When Bi4 N9 Ti12 (C2/m) is calculated with DFT-r2SCAN, the calculated band gap is 0.00 eV.
When zinc orthoborate (P-1) is calculated with evGW0, the calculated band gap is 6.29 eV.
When Ba2 Ca1 I2 O2 (I4/mmm) is calculated with r2SCAN+rVV10, the calculated band gap is 3.53 eV.
When VNi2Bi (P4/nmm) is calculated with DFT-r2SCAN, the calculated band gap is 0.00 eV.
When K1 O12 Ta1 W3 (R-3) is calculated with DFT-HSE06, the calculated band gap is 4.56 eV.
When Cd1 N6 Sn3 Zn2 (Pc) is calculated with r2SCAN+rVV10, the calculated band gap is 0.35 eV.
When Ba5 Cs2 K2 O7 (P-3m1) is calculated with r2SCAN+rVV10, the calculated band gap is 1.65 eV.
When Ge0.9Sn0.1 (alloy, Fd-3m) is measured, the smallest direct gap is 0.53 eV (film, 59 nm, 82 K, photovoltage spectroscopy). When SnGe9 (P21) is calculated with DFT-HSE06, the calculated band gap is 0.55 eV.
In the lab, Ti3O5(OH)2 (layered trititanate, C2/m) shows a band gap of 3.65 eV (nanostructure, UV-vis diffuse reflectance). When hydrogen trititanate (Cm) is calculated with DFT-HSE06, the calculated band gap is 4.67 eV.
We ran DFT-r2SCAN on Al16 La8 O48 Sr3 Th5 (I-42m) and found that its calculated band gap is 0.00 eV.
When Ga2 Mg2 S2 Se3 (P-3m1) is calculated with HSE06+D3, the calculated band gap is 1.78 eV.
When Ag1 Hg1 O4 V1 (Pnma) is calculated with DFT-HSE06, the calculated band gap is 3.15 eV.
We ran DFT-r2SCAN on Li1 O2 Ti1 (I4₁/amd) and found that its calculated band gap is 0.00 eV.
We ran HSE06+D3 on CsKLiCuTe2 (P-4m2) and found that its calculated band gap is 1.93 eV.
Experiment gives GaTe0.5Se0.5 (alloy, monoclinic, C2/m) a band gap of 1.8 eV (nanostructure, photoluminescence). We ran DFT-HSE06 on ordered GaTe₀.₅Se₀.₅ (R3m) and found that its calculated band gap is 1.20 eV.
As measured, NiAl (Pm-3m) has a band gap of 0 eV (CsCl structure, metallic, no gap). We ran DFT-r2SCAN on CsCl-type nickel monoaluminide and found that its calculated band gap is 0.00 eV.